formula  space group  system  functional  calculated minimum direct band gap [eV]  lab value
Sn2SSe3  P3m1, trigonal  -  PBE+D3(BJ)  0.915  -
ScTaCl8  P2, monoclinic  under biaxial strain of -1% in the (001) plane  optB88-vdW  2.071  -
Zn4Te3S  P-43m, cubic  -  PBE  1.131  -
cristobalite-type aluminum phosphate  I-4, tetragonal  -  BLYP  5.561  -
rhombohedral lanthanum aluminate  R-3c, rhombohedral  under biaxial strain of +2% in the (0001) plane  LDA  3.986  unstrained LaAlO3 (R-3c): band gap = 5.6 eV (single crystal, optical measurement)
indium germanate  Fd-3m, cubic  under biaxial strain of +0.5% in the (110) plane  PBEsol0  3.699  unstrained In2Ge2O7 (C2/m): band gap = 4.43 eV
GeTi2O6  C2  -  HSE06  5.362  -
2H-tungsten ditelluride  P63/mmc, hexagonal  -  HSE06  1.466  -